Relaxed structures from a DFT study of Ce on Si's site in ZrSiO4 (I41/amd)

They can include metastable forms and reference structures, such as a clean host or a free molecule. Learned potentials proposed many of the starting structures, and made any amorphous part.

A periodic cell (CeO168Si41Zr42, charge -1, atomic moments summing to 0.9 μB), relaxed in r2SCAN:
252
Lattice="-13.2452 0 5.988 -6.6226 -13.2452 0 3.3113 3.3113 14.9701" pbc="T T T"
O -4.546 -8.292 0.312
Si -3.326 -4.971 0.752
O -6.643 -12.796 0.975
O -9.926 -12.811 1.83
O -3.337 -6.202 1.817
O -3.318 -3.753 1.826
Ce -6.052 -11.038 2.247
Si -6.632 -4.949 2.239
Zr -3.296 -1.644 2.247
O -5.452 -8.415 2.608
O -7.874 -8.267 2.666
O -5.397 -1.651 2.676
O -1.221 -1.648 2.665
O -12.025 -11.583 3.331
O -7.847 -4.967 3.317
O -5.411 -4.967 3.308
O -7.825 -11.607 3.52
Si -6.649 -8.28 3.723
Zr -9.945 -4.973 3.747
Zr -3.319 -4.969 3.738
Si -6.616 -1.654 3.748
Zr -9.809 -11.6 3.775
O -9.942 -9.5 4.161
O -9.946 -7.06 4.175
O -3.356 -7.079 4.155
O -9.936 -2.874 4.169
O -3.311 -2.89 4.171
O -3.309 -0.453 4.182
O -13.255 -9.495 4.822
O -6.563 -9.542 4.755
O -13.253 -7.059 4.824
O -6.604 -7.073 4.795
O -6.62 -2.882 4.81
O -6.628 -0.44 4.824
O -0.133 -0.54 4.922
Zr -13.223 -11.591 5.233
Si -9.937 -8.289 5.235
Zr -6.63 -4.971 5.229
Si -9.942 -1.66 5.249
Si -3.316 -1.672 5.247
Zr -6.617 -11.69 5.314
Zr -13.252 -4.95 5.263
O -15.342 -11.572 5.681
O -11.165 -11.589 5.686
O -17.815 -11.529 5.731
O -11.156 -4.973 5.668
O -8.718 -4.973 5.663
O -4.54 -4.976 5.652
O -2.097 -4.985 5.654
O -8.721 -11.615 5.764
O -15.357 -8.318 6.324
O -11.152 -8.289 6.317
O -8.707 -8.3 6.297
O -4.53 -8.294 6.333
O -11.155 -1.666 6.322
O -8.715 -1.67 6.311
O -4.544 -1.664 6.311
O -2.117 -1.702 6.345
Zr -13.246 -8.285 6.731
Zr -6.62 -8.31 6.73
Si -9.937 -4.973 6.737
Si -3.32 -4.975 6.72
Zr -6.63 -1.662 6.739
Zr -13.254 -1.535 6.712
Si -16.546 -11.616 6.756
Si -9.966 -11.597 6.772
O -6.639 -6.208 7.144
O -6.633 -3.765 7.146
O -13.243 -10.374 7.173
O -6.646 -10.374 7.187
O -13.259 -6.2 7.165
O -13.249 -3.746 7.162
O -6.619 0.429 7.169
O 0.012 0.401 7.22
O -9.96 -10.373 7.841
O -9.936 -6.2 7.801
O -3.316 -6.192 7.792
O -9.939 -3.758 7.813
O -3.327 -3.757 7.795
O -9.925 0.405 7.816
O -3.345 0.428 7.841
O -16.683 -10.419 7.872
Si -13.229 -11.598 8.241
Zr -16.563 -8.285 8.234
Zr -9.938 -8.289 8.233
Si -13.254 -4.963 8.223
Si -6.64 -4.987 8.215
Zr -9.944 -1.665 8.25
Zr -3.321 -1.655 8.233
Zr -3.309 -8.275 8.252
Si 0.011 1.651 8.254
O -7.838 -1.684 8.642
O -14.482 -8.304 8.659
O -12.035 -8.288 8.657
O -7.85 -8.282 8.65
O -5.407 -8.285 8.661
O -5.407 -1.655 8.658
O -1.222 -1.679 8.668
O -12.019 -1.614 8.701
O -14.433 -11.6 9.326
O -12.009 -11.597 9.316
O -14.478 -4.993 9.295
O -12.034 -4.995 9.299
O -7.855 -4.98 9.294
O -5.417 -4.984 9.277
O -1.213 1.644 9.321
O 1.239 1.669 9.31
Si -13.256 -8.298 9.727
Si -6.633 -8.283 9.725
Zr -9.949 -4.984 9.726
Zr -3.319 -4.949 9.684
Si -13.263 -1.666 9.743
Si -6.63 -1.66 9.725
Si 0.003 -1.663 9.732
Zr -3.301 1.654 9.74
O -18.427 -12.143 9.787
Zr -16.486 -11.66 9.914
O -3.3 -7.04 10.146
O -3.328 -2.854 10.131
O -16.568 -9.514 10.169
O -9.938 -9.502 10.166
O -9.948 -7.07 10.15
O -9.95 -2.919 10.175
O -9.754 -0.505 10.195
O -3.309 -0.426 10.16
O -13.246 -9.513 10.805
O -6.642 -9.502 10.796
O -13.261 -7.079 10.796
O -6.645 -7.06 10.791
O -13.243 -2.926 10.777
O -6.632 -2.88 10.79
O -6.628 -0.445 10.807
O 0.003 -0.442 10.8
Si -16.57 -8.291 11.232
Si -9.951 -8.281 11.231
Si -3.312 -8.26 11.219
Zr -13.249 -4.987 11.209
Zr -6.636 -4.971 11.205
Si -3.313 -1.648 11.222
Zr -6.583 1.645 11.236
Zr 0.005 1.648 11.226
Si -9.909 -1.708 11.254
O -11.164 -4.992 11.649
O -8.727 -4.989 11.649
O -4.54 -4.904 11.582
O -2.079 -4.846 11.551
O 2.09 1.609 11.634
O -15.277 -11.608 11.734
O -4.518 1.661 11.662
O -2.087 1.654 11.655
O -17.731 -11.476 11.863
O -15.342 -8.282 12.296
O -11.171 -8.283 12.3
O -8.737 -8.272 12.306
O -4.563 -8.253 12.251
O -8.709 -1.717 12.345
O -11.148 -1.649 12.302
O -4.534 -1.638 12.292
O -2.091 -1.644 12.289
Si -3.293 -4.893 12.614
Zr -13.254 -8.293 12.726
Zr -6.658 -8.291 12.717
Si -9.947 -4.98 12.723
Zr -13.257 -1.694 12.732
Zr -6.623 -1.661 12.727
Zr 0.001 -1.662 12.726
Si -3.298 1.669 12.731
Si -9.86 1.674 12.832
O -6.658 -10.397 13.118
O -13.237 -6.208 13.139
O -6.617 -6.183 13.147
O -13.237 -3.774 13.134
O -6.681 -3.745 13.106
O -13.221 -10.377 13.164
O -6.593 0.427 13.165
O -0.003 0.421 13.15
O -3.203 -6.137 13.592
O -3.324 -3.688 13.715
O -9.929 -10.359 13.801
O -9.954 -6.196 13.797
O -9.954 -3.761 13.796
O -3.306 0.45 13.799
O -16.428 -10.357 13.893
O -9.867 0.426 13.863
Zr -9.946 -8.274 14.239
Zr -3.407 -8.272 14.152
Si -13.242 -4.989 14.207
Si -6.673 -4.945 14.197
Zr -9.932 -1.67 14.243
Zr -3.315 -1.614 14.216
Si -6.599 1.648 14.235
Si -0.008 1.648 14.215
O -5.502 -8.408 14.544
O -14.464 -8.275 14.65
O -5.404 -1.663 14.647
O -1.23 -1.65 14.645
O -12.033 -8.285 14.654
O -7.886 -8.272 14.671
O -12.022 -1.679 14.652
O -7.838 -1.666 14.662
O -14.467 -4.979 15.259
O -12.032 -4.979 15.291
O -7.883 -4.984 15.277
O -5.469 -4.791 15.255
O -7.808 1.642 15.318
O -5.38 1.658 15.305
O -1.225 1.658 15.291
O 1.207 1.653 15.283
Zr -3.381 -4.898 15.536
Si -13.25 -8.283 15.727
Si -6.629 -8.295 15.711
O -3.853 -6.838 15.674
Zr -9.946 -4.979 15.724
Si -6.619 -1.66 15.729
Zr -3.301 1.677 15.733
Zr -9.911 1.646 15.752
O -3.32 -2.839 16.122
O -3.32 -0.408 16.15
O -16.562 -9.493 16.161
O -9.946 -9.492 16.159
O -9.959 -7.058 16.157
O -9.937 -2.89 16.153
O -9.936 -0.457 16.158
O -13.247 -9.5 16.801
O -13.254 -7.06 16.792
O -6.58 -7.052 16.752
O -13.234 -2.88 16.794
O -6.646 -2.869 16.812
O -6.606 -0.436 16.796
Si -9.931 -8.274 17.239
Zr -13.242 -4.967 17.198
Zr -6.631 -4.977 17.204
Si -9.938 -1.673 17.23
Zr -6.612 1.653 17.226
O -11.158 -4.964 17.646
O -8.721 -4.969 17.644
O -8.708 1.614 17.627
O -4.528 1.664 17.652
O -15.336 -8.284 18.272
O -11.167 -8.278 18.299
O -11.16 -1.669 18.297
O -8.719 -1.663 18.299
Zr -13.264 -8.273 18.724
Si -9.937 -4.964 18.719
Si -9.936 1.617 18.692
O -13.257 -6.183 19.118
O -13.251 -3.751 19.143
O -6.639 2.883 19.157
O -9.952 2.869 19.689
O -9.935 0.422 19.779
Si -13.257 -4.979 20.206
O -12.04 -1.671 20.642

A periodic cell (CeO168Si41Zr42, charge +1, atomic moments summing to 0.9 μB), relaxed in r2SCAN with forces of up to 0.14 eV/Å left:
252
Lattice="-13.2452 0 5.988 -6.6226 -13.2452 0 3.3113 3.3113 14.9701" pbc="T T T"
O -4.553 -8.274 0.309
Si -3.32 -4.962 0.749
O -6.636 -12.785 0.997
O -9.911 -12.803 1.828
O -3.34 -6.194 1.816
O -3.311 -3.748 1.826
Ce -6.18 -11.142 2.243
Zr -3.3 -1.644 2.248
Si -6.624 -4.906 2.254
O -5.452 -8.453 2.608
O -7.849 -8.271 2.649
O -5.393 -1.636 2.68
O -1.215 -1.631 2.669
O -12.021 -11.574 3.326
O -7.841 -4.948 3.322
O -5.403 -4.946 3.316
O -7.82 -11.601 3.497
Si -6.642 -8.29 3.733
Zr -9.939 -4.963 3.747
Zr -3.313 -4.957 3.744
Zr -9.889 -11.593 3.764
Si -6.614 -1.643 3.751
O -3.358 -7.082 4.146
O -9.93 -9.498 4.162
O -9.932 -7.059 4.167
O -9.93 -2.865 4.17
O -3.304 -2.873 4.169
O -3.306 -0.435 4.182
O -6.575 -9.563 4.749
O -13.254 -9.494 4.821
O -13.254 -7.063 4.824
O -6.594 -7.078 4.794
O -6.616 -2.871 4.816
O -6.626 -0.427 4.826
O -0.062 -0.486 4.898
Zr -13.244 -11.584 5.239
Si -9.928 -8.28 5.236
Zr -6.625 -4.961 5.235
Si -3.311 -1.658 5.248
Si -9.935 -1.647 5.245
Zr -13.247 -4.967 5.253
Zr -6.676 -11.653 5.376
O -15.359 -11.557 5.684
O -11.168 -11.581 5.675
O -8.74 -11.593 5.742
O -17.844 -11.54 5.73
O -11.154 -4.969 5.666
O -8.714 -4.97 5.663
O -4.535 -4.968 5.654
O -2.097 -4.976 5.652
O -15.362 -8.32 6.33
O -11.145 -8.28 6.314
O -8.697 -8.295 6.298
O -4.535 -8.298 6.317
O -11.153 -1.651 6.32
O -8.715 -1.652 6.317
O -4.536 -1.655 6.314
O -2.1 -1.67 6.332
Si -16.571 -11.607 6.746
Zr -13.238 -8.277 6.73
Zr -6.615 -8.279 6.743
Si -9.934 -4.969 6.736
Si -3.315 -4.968 6.725
Zr -6.624 -1.656 6.74
Zr -13.247 -1.612 6.72
Si -9.976 -11.586 6.773
O -6.631 -6.194 7.146
O -6.631 -3.753 7.148
O -13.229 -10.365 7.166
O -6.642 -10.371 7.191
O -13.256 -6.191 7.165
O -13.243 -3.741 7.169
O -6.607 0.44 7.165
O -0.013 0.419 7.224
O -9.958 -10.363 7.837
O -9.933 -6.191 7.805
O -3.316 -6.189 7.792
O -9.939 -3.75 7.809
O -3.317 -3.748 7.798
O -9.929 0.431 7.829
O -3.339 0.438 7.835
O -16.735 -10.416 7.87
Si -13.193 -11.587 8.229
Zr -16.55 -8.268 8.231
Zr -9.935 -8.275 8.239
Zr -3.305 -8.275 8.231
Si -13.25 -4.963 8.231
Si -6.634 -4.972 8.22
Zr -9.934 -1.667 8.241
Zr -3.314 -1.651 8.236
Si 0.01 1.659 8.272
O -14.478 -8.304 8.661
O -12.034 -8.278 8.654
O -7.841 -8.273 8.651
O -5.406 -8.279 8.656
O -7.841 -1.655 8.654
O -5.405 -1.65 8.658
O -1.219 -1.669 8.666
O -12.022 -1.597 8.685
O -14.412 -11.577 9.304
O -11.994 -11.588 9.319
O -14.475 -4.982 9.299
O -12.031 -4.978 9.305
O -7.851 -4.967 9.296
O -5.412 -4.971 9.284
O -1.211 1.66 9.332
O 1.241 1.666 9.316
O -18.464 -12.003 9.699
Zr -9.91 -11.582 9.747
Si -13.249 -8.289 9.73
Si -6.626 -8.277 9.73
Zr -9.941 -4.973 9.728
Zr -3.317 -4.951 9.695
Si 0.003 -1.657 9.735
Si -13.254 -1.65 9.744
Si -6.624 -1.647 9.73
Zr -16.39 -11.622 9.845
O -3.305 -7.045 10.134
O -3.317 -2.858 10.143
O -16.556 -9.519 10.167
O -9.933 -9.491 10.164
O -9.942 -7.057 10.152
O -9.945 -2.885 10.16
O -9.839 -0.455 10.192
O -3.304 -0.421 10.159
O -13.242 -9.508 10.804
O -6.635 -9.499 10.799
O -13.257 -7.068 10.796
O -6.634 -7.053 10.796
O -13.244 -2.897 10.788
O -6.627 -2.867 10.798
O -6.624 -0.425 10.803
O 0.005 -0.435 10.804
Si -16.567 -8.288 11.228
Si -9.944 -8.27 11.231
Si -3.309 -8.272 11.188
Zr -13.246 -4.978 11.218
Zr -6.631 -4.962 11.207
Si -9.919 -1.681 11.249
Si -3.308 -1.643 11.221
Zr 0.015 1.655 11.239
Zr -6.558 1.657 11.252
O -11.158 -4.972 11.65
O -8.721 -4.969 11.647
O -4.542 -4.912 11.602
O -2.089 -4.9 11.598
O -15.287 -11.6 11.701
O -4.503 1.673 11.664
O -2.073 1.67 11.662
O -17.755 -11.56 11.781
O -4.547 -8.287 12.239
O -15.341 -8.274 12.29
O -11.164 -8.271 12.3
O -8.727 -8.264 12.305
O -11.15 -1.65 12.306
O -8.707 -1.684 12.325
O -4.528 -1.628 12.295
O -2.09 -1.636 12.296
Zr -13.248 -8.28 12.727
Zr -6.654 -8.279 12.709
Si -9.939 -4.967 12.722
Si -3.313 -4.916 12.652
Zr -13.249 -1.69 12.742
Zr -6.621 -1.654 12.726
Zr 0.005 -1.657 12.725
Si -3.283 1.689 12.735
Si -9.884 1.652 12.788
O -6.628 -10.378 13.136
O -13.242 -6.196 13.14
O -6.618 -6.18 13.143
O -13.243 -3.763 13.139
O -6.653 -3.74 13.123
O -13.217 -10.371 13.156
O -6.588 0.438 13.159
O 0.003 0.431 13.156
O -3.279 -6.162 13.663
O -3.318 -3.696 13.742
O -16.488 -10.367 13.836
O -9.92 -10.344 13.806
O -9.939 -6.183 13.797
O -9.939 -3.75 13.797
O -9.877 0.425 13.84
O -3.296 0.468 13.8
Zr -3.372 -8.332 14.082
Zr -9.94 -8.261 14.233
Si -13.244 -4.979 14.213
Si -6.65 -4.951 14.201
Zr -9.926 -1.666 14.24
Zr -3.308 -1.584 14.202
Si -6.597 1.658 14.232
Si 0.003 1.657 14.221
O -14.463 -8.277 14.642
O -12.025 -8.273 14.649
O -5.45 -8.339 14.568
O -5.39 -1.656 14.649
O -1.228 -1.645 14.646
O -7.86 -8.269 14.662
O -12.021 -1.667 14.652
O -7.83 -1.659 14.653
O -14.466 -4.97 15.275
O -12.028 -4.97 15.29
O -7.854 -4.975 15.291
O -5.423 -4.869 15.257
O -7.814 1.654 15.303
O -5.38 1.665 15.304
O -1.213 1.669 15.298
O 1.223 1.657 15.288
Zr -3.345 -4.793 15.6
Si -13.246 -8.278 15.716
Si -6.615 -8.285 15.71
O -3.723 -6.867 15.743
Zr -9.942 -4.969 15.719
Si -6.611 -1.653 15.724
Zr -9.907 1.644 15.734
Zr -3.299 1.697 15.733
O -16.549 -9.501 16.13
O -3.301 -2.813 16.146
O -3.311 -0.389 16.146
O -9.938 -9.479 16.157
O -9.943 -7.047 16.153
O -9.93 -2.886 16.151
O -9.93 -0.453 16.154
O -13.238 -9.492 16.797
O -13.25 -7.059 16.79
O -6.563 -7.053 16.769
O -13.239 -2.873 16.797
O -6.62 -2.87 16.8
O -6.607 -0.433 16.795
Si -9.93 -8.262 17.23
Zr -13.245 -4.961 17.201
Zr -6.636 -4.964 17.209
Si -9.933 -1.668 17.226
Zr -6.607 1.658 17.219
O -11.158 -4.965 17.642
O -8.716 -4.968 17.646
O -11.145 1.613 17.625
O -8.7 1.617 17.625
O -4.524 1.674 17.653
O -15.338 -8.29 18.257
O -11.158 -8.268 18.3
O -11.153 -1.664 18.297
O -8.713 -1.665 18.296
Zr -13.247 -8.267 18.703
Si -9.94 -4.966 18.714
Si -9.924 1.605 18.687
O -13.266 -6.187 19.126
O -13.244 -3.748 19.143
O -6.637 2.897 19.155
O -9.934 2.848 19.71
O -9.926 0.418 19.788
Si -13.256 -4.974 20.203
O -12.031 -1.663 20.641

A periodic cell (CeO64Si15Zr16, charge +2), relaxed in r2SCAN with forces of up to 0.41 eV/Å left:
96
Lattice="6.6226 -6.6226 5.988 6.6226 6.6226 5.988 -6.6226 -6.6226 5.988" pbc="T T T"
O -1.218 -1.606 2.681
O 1.217 -1.591 2.69
Si -0.005 -1.635 3.756
Zr 3.38 1.623 3.811
O 3.345 -2.881 4.183
O 3.338 -0.444 4.19
O 0.002 -2.881 4.81
O -0.028 -0.484 4.897
Zr 0.001 -4.956 5.272
Si 3.336 -1.665 5.255
O -4.547 -5.05 5.632
O 4.543 -5.022 5.633
O 2.1 -4.964 5.704
O -2.102 -4.934 5.715
O 4.57 1.65 5.696
O 2.121 1.642 5.756
O 2.121 -1.693 6.334
O 4.57 -1.597 6.311
O 6.661 -3.398 6.398
Si -3.355 -5.005 6.741
Si 3.349 -4.997 6.741
Zr -0.003 -1.707 6.717
Zr 6.62 5.056 6.741
Zr 6.61 -1.306 6.771
Si 3.357 1.646 6.788
O 6.62 -6.098 7.009
O 0.002 -6.215 7.174
O 0.013 -3.777 7.155
O 6.622 0.603 7.229
O 6.629 2.989 7.193
O -3.286 -6.2 7.834
O 3.314 -6.197 7.833
O -3.589 -3.793 7.825
O 3.493 -3.775 7.815
O 3.389 0.418 7.847
O 3.357 2.869 7.849
Zr -3.335 -8.286 8.243
Zr 3.331 -8.283 8.242
Si 0.013 -4.988 8.231
Ce 6.724 -4.377 8.212
Zr 3.295 -1.669 8.242
Si 6.622 1.826 8.303
O -1.223 -8.239 8.643
O 5.437 -1.759 8.638
O -1.232 -1.742 8.633
O 1.223 -1.724 8.634
O 7.805 -1.74 8.632
O 1.224 -8.24 8.654
O 1.223 -4.962 9.309
O -1.206 -4.948 9.302
O 5.406 1.721 9.358
O 7.837 1.719 9.357
O 5.393 -5.073 9.54
O 7.899 -5.198 9.579
Si -0.003 -8.215 9.693
Si -0.004 -1.738 9.681
Zr 3.285 -4.993 9.779
Si 6.621 -1.654 9.761
Zr 3.327 1.65 9.758
Zr 9.913 1.649 9.759
O 9.901 -0.466 10.148
O 3.255 -9.503 10.175
O 3.315 -7.065 10.174
O 3.296 -2.898 10.161
O 9.94 -2.901 10.158
O 3.352 -0.463 10.152
O -0.08 -9.632 10.542
O 6.654 -2.946 10.733
O -0.011 -0.512 10.725
O -0.004 -7.051 10.812
O 0.004 -2.893 10.804
O 6.616 -0.442 10.804
Zr -0.009 -11.761 11.057
Si 3.279 -8.282 11.242
Zr 0.012 -4.874 11.229
Si 3.318 -1.676 11.235
Si 9.929 -1.677 11.233
Zr 6.616 -5.051 11.352
O 2.063 -4.971 11.678
O 4.505 -4.992 11.734
O 4.486 -8.34 12.332
O 2.041 -8.195 12.29
O 4.545 -1.702 12.297
O 8.708 -1.689 12.303
O 2.091 -1.64 12.301
O 11.157 -1.649 12.296
Zr 6.628 -1.667 12.722
Si 3.271 -4.977 12.77
O 6.62 -6.238 13.172
O 6.619 -3.759 13.168
O 3.234 -6.203 13.833
O 3.272 -3.754 13.833
Zr 3.317 -8.285 14.226
Si 6.623 -4.998 14.203
O 5.381 -5.049 15.237
O 7.857 -5.038 15.245

A periodic cell (CeO64Si15Zr16, charge +2), relaxed in r2SCAN with forces of up to 0.39 eV/Å left:
96
Lattice="6.6226 -6.6226 5.988 6.6226 6.6226 5.988 -6.6226 -6.6226 5.988" pbc="T T T"
O -1.248 -1.755 2.715
O 1.193 -1.609 2.704
O 1.458 1.21 3.673
Si -0.027 -1.683 3.782
Zr 3.507 1.567 3.894
O 3.284 -2.914 4.156
O 3.378 -0.495 4.176
O 0.001 -2.922 4.828
O -0.08 -0.515 4.913
Zr 0.001 -4.968 5.242
Si 3.269 -1.701 5.239
O 4.465 -5.061 5.56
O -2.205 -4.956 5.641
O 2.053 -4.972 5.652
O 4.643 1.645 5.73
O 2.191 1.675 5.802
O -4.802 -5.014 6.042
O 2.057 -1.692 6.324
O 4.479 -1.584 6.296
Zr 6.536 -1.455 6.574
Si 3.298 -4.998 6.694
Si -3.335 -5.034 6.784
O 6.171 -3.515 6.786
Zr -0.021 -1.675 6.784
Si 3.427 1.652 6.808
Zr 6.58 4.996 6.829
O -0.018 -6.161 7.147
O 6.689 0.53 7.132
O -0.005 -3.739 7.156
O 6.661 2.941 7.184
O 6.115 -6.051 7.691
O 3.238 -6.216 7.767
O 3.373 -3.776 7.769
O -3.187 -6.228 7.852
O -3.413 -3.801 7.88
O 3.377 0.43 7.864
O 3.421 2.872 7.863
Zr -3.32 -8.31 8.224
Zr 3.3 -8.292 8.233
Si 0.053 -4.946 8.225
Ce 7.376 -4.193 8.239
Zr 3.282 -1.669 8.236
Si 6.647 1.708 8.241
O -1.221 -8.219 8.595
O 1.219 -8.162 8.59
O 7.793 -1.738 8.586
O 5.369 -1.546 8.61
O -1.222 -1.592 8.715
O 1.204 -1.591 8.711
O 5.526 -5.448 8.901
O -1.128 -4.899 9.329
O 1.29 -4.932 9.276
O 5.43 1.639 9.317
O 7.853 1.649 9.31
Si 0.002 -8.156 9.647
Zr 3.354 -5.013 9.642
Si 6.563 -1.665 9.684
Zr 3.348 1.642 9.705
Zr 9.915 1.631 9.681
Si -0.003 -1.55 9.805
O 3.32 -2.887 10.119
O 9.869 -0.472 10.122
O 3.226 -9.541 10.182
O 3.313 -7.092 10.151
O 9.929 -2.914 10.151
O 3.253 -0.424 10.197
O 6.594 -3.119 10.447
O 0.036 -9.392 10.653
O -0.01 -6.943 10.729
O 6.629 -0.531 10.821
O 0.009 -2.792 10.852
O -0.03 -0.348 10.932
Zr -0.125 -11.437 11.109
Si 3.28 -8.311 11.235
Zr 0.114 -4.849 11.22
Si 3.285 -1.682 11.226
Si 9.91 -1.687 11.217
Zr 6.761 -5.101 11.319
O 4.616 -4.994 11.53
O 2.171 -4.959 11.602
O 4.497 -8.351 12.328
O 2.052 -8.292 12.302
O 4.545 -1.719 12.252
O 8.679 -1.734 12.269
O 2.078 -1.643 12.332
O 11.127 -1.65 12.304
Si 3.412 -4.971 12.65
Zr 6.611 -1.627 12.734
O 6.677 -3.726 13.108
O 6.677 -6.181 13.193
O 3.371 -6.191 13.738
O 3.368 -3.766 13.744
Zr 3.345 -8.248 14.22
Si 6.674 -4.919 14.213
O 5.412 -4.91 15.234
O 7.866 -4.919 15.322

A periodic cell (CeO64Si15Zr16, charge +2), relaxed in r2SCAN with forces of up to 0.34 eV/Å left:
96
Lattice="6.6226 -6.6226 5.988 6.6226 6.6226 5.988 -6.6226 -6.6226 5.988" pbc="T T T"
O -1.219 -1.6 2.693
O 1.223 -1.641 2.652
Si 0.022 -1.65 3.739
Zr 3.26 1.638 3.762
O 3.345 -2.886 4.164
O 3.309 -0.446 4.183
O 0.013 -2.89 4.795
O 0.091 -0.475 4.866
Zr 0.005 -4.975 5.233
Si 3.34 -1.675 5.238
O -4.495 -5.064 5.602
O -2.08 -4.987 5.68
O 2.118 -4.954 5.677
O 4.609 -4.929 5.743
O 2.112 1.629 5.743
O 4.531 1.651 5.666
O 2.138 -1.721 6.335
O 4.573 -1.662 6.3
Zr 6.656 -1.475 6.646
Si -3.323 -4.993 6.732
Si 3.325 -4.999 6.743
Zr 0.027 -1.697 6.723
Zr 6.638 5.002 6.705
O 7.033 -3.559 6.776
Si 3.35 1.639 6.773
O 6.62 -6.179 6.995
O -0.014 -6.2 7.139
O -0.018 -3.771 7.131
O 6.598 0.496 7.176
O 6.61 2.912 7.17
O -3.342 -6.193 7.819
O 3.299 -6.207 7.819
O -3.368 -3.752 7.778
O 3.386 0.405 7.824
O 3.355 2.856 7.837
O 3.488 -3.812 7.87
Zr -3.316 -8.277 8.228
Zr 3.317 -8.304 8.223
Si -0.076 -4.981 8.206
Ce 6.152 -4.529 8.23
Zr 3.315 -1.666 8.229
Si 6.632 1.715 8.253
O -1.222 -8.222 8.62
O 1.227 -8.244 8.614
O 5.464 -1.86 8.594
O -1.206 -1.705 8.624
O 1.247 -1.736 8.637
O 7.858 -1.645 8.647
O -1.275 -4.962 9.286
O 1.144 -4.953 9.282
O 5.421 1.668 9.328
O 7.854 1.663 9.316
O 7.817 -4.96 9.466
Si 0.003 -8.239 9.672
O 5.188 -5.358 9.716
Si 0.012 -1.702 9.687
Si 6.65 -1.677 9.722
Zr 3.348 1.626 9.739
Zr 9.934 1.654 9.74
Zr 3.105 -5.003 9.811
O 9.938 -2.885 10.146
O 3.376 -0.49 10.124
O 3.309 -9.523 10.169
O 3.246 -7.081 10.158
O 3.311 -2.925 10.164
O 9.969 -0.432 10.176
O -0.023 -9.503 10.669
O 6.588 -2.946 10.741
O 0.022 -0.464 10.717
O 0.016 -7.02 10.761
O -0.002 -2.886 10.793
O 6.601 -0.459 10.778
Zr 0.058 -11.646 11.086
Si 3.326 -8.296 11.224
Zr -0.068 -4.912 11.221
Si 3.326 -1.69 11.224
Si 9.944 -1.67 11.225
Zr 6.677 -5.024 11.363
O 2.048 -4.99 11.688
O 4.542 -4.945 11.8
O 4.552 -8.276 12.279
O 2.11 -8.224 12.291
O 2.095 -1.66 12.275
O 4.537 -1.691 12.297
O 8.709 -1.69 12.276
O 11.159 -1.668 12.304
Zr 6.618 -1.659 12.706
Si 3.263 -4.978 12.779
O 6.647 -6.227 13.186
O 6.639 -3.749 13.168
O 3.267 -6.201 13.836
O 3.249 -3.751 13.828
Zr 3.331 -8.29 14.228
Si 6.63 -4.982 14.218
O 7.877 -4.993 15.249
O 5.401 -4.988 15.272

A periodic cell (CeO64Si15Zr16, charge +2), relaxed in HSE06 with forces of up to 0.17 eV/Å left:
96
Lattice="6.6226 -6.6226 5.988 6.6226 6.6226 5.988 -6.6226 -6.6226 5.988" pbc="T T T"
O -1.213 -1.602 2.673
O 1.213 -1.592 2.672
Si 0 -1.635 3.747
Zr 3.342 1.624 3.818
O 3.352 -2.879 4.191
O 3.341 -0.452 4.186
O 0.006 -2.869 4.813
O -0.003 -0.467 4.864
Zr 0.004 -4.957 5.278
Si 3.352 -1.661 5.264
O -4.541 -5.047 5.627
O 4.555 -5.021 5.636
O -2.101 -4.964 5.697
O 2.111 -4.969 5.694
O 4.569 1.647 5.697
O 2.128 1.635 5.753
O 2.134 -1.689 6.339
O 4.578 -1.583 6.338
Si -3.344 -5.005 6.739
Si 3.349 -5.002 6.741
Zr 0.005 -1.704 6.701
Zr 6.623 5.034 6.743
Zr 6.624 -1.258 6.849
Si 3.356 1.646 6.791
O 6.624 -6.081 6.971
O 0.006 -3.789 7.149
O 0.008 -6.223 7.17
O 6.624 0.635 7.233
O 6.628 3 7.195
O -3.305 -6.199 7.835
O 3.315 -6.199 7.833
O -3.514 -3.774 7.8
O 3.498 -3.773 7.806
O 3.395 0.424 7.86
O 3.362 2.866 7.861
Ce 6.636 -4.384 8.143
Zr -3.332 -8.282 8.248
Si 0.005 -5 8.232
Zr 3.287 -1.669 8.243
Zr 3.33 -8.283 8.255
Si 6.625 1.854 8.315
O -1.218 -1.752 8.619
O 5.451 -1.778 8.644
O 7.795 -1.782 8.64
O 1.222 -1.75 8.62
O -1.218 -8.273 8.659
O 1.219 -8.3 8.688
O -1.207 -4.978 9.311
O 1.215 -4.978 9.313
O 5.414 1.731 9.369
O 7.837 1.728 9.367
O 5.349 -5.016 9.505
O 7.907 -5.037 9.512
Si -0.011 -8.22 9.705
Si 0.001 -1.785 9.667
Zr 3.29 -4.997 9.802
Si 6.624 -1.669 9.786
Zr 3.334 1.65 9.758
Zr 9.917 1.65 9.753
O 3.347 -0.47 10.146
O 3.255 -9.502 10.194
O 3.301 -7.073 10.169
O 3.295 -2.892 10.159
O 9.951 -2.892 10.16
O 9.898 -0.47 10.151
O -0.23 -9.679 10.609
O 0.003 -0.571 10.725
O 0.002 -2.926 10.799
O 6.63 -2.924 10.788
O 6.626 -0.442 10.807
O 0.014 -7.1 10.851
Zr -0.003 -11.854 11.003
Zr 0.006 -4.895 11.215
Si 3.316 -1.676 11.238
Si 9.93 -1.677 11.241
Si 3.281 -8.274 11.255
Zr 6.626 -5.041 11.311
O 2.062 -4.973 11.683
O 4.504 -5.001 11.74
O 0.064 -9.875 11.99
O 4.5 -8.314 12.328
O 2.062 -8.174 12.331
O 4.537 -1.69 12.311
O 8.712 -1.691 12.321
O 2.091 -1.645 12.305
O 11.157 -1.646 12.305
Zr 6.623 -1.681 12.739
Si 3.274 -4.98 12.777
O 6.643 -6.248 13.135
O 6.614 -3.776 13.155
O 3.224 -6.2 13.848
O 3.273 -3.758 13.844
Zr 3.341 -8.289 14.229
Si 6.622 -5.023 14.175
O 5.386 -5.107 15.218
O 7.848 -5.044 15.236
